1. rock-salt europium sulfide: hybrid DFT (HSE06) (remark: without LO-TO splitting) ω_max(Γ) 169 cm⁻¹ [lab value: zone-centre TO phonon 178 cm⁻¹ (300 K)]
2. B1 calcium selenide: vdW-DF2 (remark: without LO-TO splitting) ω_max(Γ) 162 cm⁻¹ [lab value: highest zone-centre phonon 168 cm⁻¹ (single crystal, infrared reflection)]